Benchmark for Rb6AlSb3 (P21/m)

Volume
- calculated, r2SCAN+rVV10: 39.69 Å³/atom
- calculated, r²SCAN: 40.98 Å³/atom
- experiment: 40.44 Å³/atom (diffraction)